| Compound | Symmetry | Method | Remark | Result | experimental value |
|---|---|---|---|---|---|
| Sr<sub>2</sub>(CN<sub>2</sub>)F<sub>2</sub> | Cmce, #64 | HSE | - | calculated lowest direct bandgap 5.20 eV; calculated band gap in the presence of spin-orbit coupling 5.20 eV | - |
| alpha-CdIn<sub>2</sub>Se<sub>4</sub> | - | HSE | - | calculated lowest direct bandgap 1.82 eV; calculated band gap in the presence of spin-orbit coupling 1.69 eV | smallest direct gap 1.65 eV (α, thermoreflectance), band gap 1.55 eV (α, indirect, photoconductivity) |
| Pr<sub>2</sub>Pa<sub>2</sub>O<sub>7</sub> | Fd-3m, #227 | HSE | 4f levels left out | calculated lowest direct bandgap 1.03 eV | - |
| LiCd<sub>2</sub>InSe<sub>4</sub> | Pmn2<sub>1</sub>, #31 | HSE | - | calculated lowest direct bandgap 2.13 eV; calculated band gap in the presence of spin-orbit coupling 1.99 eV | - |
| wurtzite-kesterite Cu<sub>2</sub>ZnSiS<sub>4</sub> | - | r²SCAN | - | calculated lowest direct bandgap 2.14 eV | Cu2ZnSiS4 (wurtz-stannite, Pmn21): smallest direct gap 3.32 eV (300 K) |
| ordered Mg<sub>0.5</sub>Cd<sub>0.5</sub>Te | P-4m2, #115 | HSE | - | calculated lowest direct bandgap 2.36 eV; calculated band gap in the presence of spin-orbit coupling 2.08 eV | - |
| Ca2ScNbO6 | P21/c | HSE | - | calculated lowest direct bandgap 4.91 eV; calculated band gap in the presence of spin-orbit coupling 4.89 eV | - |
| CoSbS | P2<sub>1</sub>3, #198 | r2SCANh | - | calculated lowest direct bandgap 1.60 eV; ρ<sub>calc</sub> 7.16 g cm⁻³; energy above the convex hull of competing phases 168 meV atom⁻¹ | density 7.08 g/cm³ (ullmannite type, high-pressure modification, 298 K, X-ray density); CoSbS (Pbca): band gap 0.62 eV (single crystal, 10 K, absorption edge in optical conductivity) |
| zinc-blende GaAs | F-43m | HSE | - | calculated lowest direct bandgap 1.28 eV; calculated band gap in the presence of spin-orbit coupling 1.17 eV; ρ<sub>calc</sub> 5.24 g cm⁻³; energy above the convex hull of competing phases -451 meV atom⁻¹ | band gap 1.42 eV (zincblende, 297 K, earlier measurement quoted from literature), band gap 1.42 eV (sphalerite, 298 K), density 5.36 g/cm³ (zincblende) |
| chalcopyrite CuGaSe2 | I-42d | HSE | - | calculated lowest direct bandgap 1.36 eV; ρ<sub>calc</sub> 5.45 g cm⁻³ | band gap 1.73 eV (chalcopyrite, low temperature), density 5.56 g/cm³ (chalcopyrite) |
| La2ZnO4 | Pnma | HSE | - | calculated lowest direct bandgap 4.43 eV; calculated band gap in the presence of spin-orbit coupling 4.39 eV | - |
| Sr<sub>4</sub>PdO<sub>6</sub> | R-3c, #167 | HSE | - | calculated lowest direct bandgap 3.32 eV; calculated band gap in the presence of spin-orbit coupling 3.32 eV | - |